Calculated properties

Nb12Zn3Sn (space group Pmmm)
functional: r²SCAN
formation energy: -0.1 eV/atom

zinc sulphate (space group Pmn2_1)
functional: r²SCAN
formation energy: -1.5 eV/atom
experiment: ZnSO4 (Pnma): formation enthalpy = -983 kJ/mol (powder, standard thermochemical table)

Mg4IrPt3 (space group P4/mmm)
functional: r²SCAN
formation energy: -0.8 eV/atom

Co2PaO6 (space group P-31m)
functional: r2SCAN+U
formation energy: -2.1 eV/atom

NdCoB5O10 (space group P2_1/c)
functional: r2SCAN+U
formation energy: -2.8 eV/atom

Rh7Zn5B3 (space group Pmma)
functional: r²SCAN
formation energy: -0.5 eV/atom

RbLiTeO3·2H2O (space group P1)
functional: r²SCAN
formation energy: -1.4 eV/atom

C10H11NO2S (space group P-1)
functional: r2SCAN+rVV10
formation energy: -0.2 eV/atom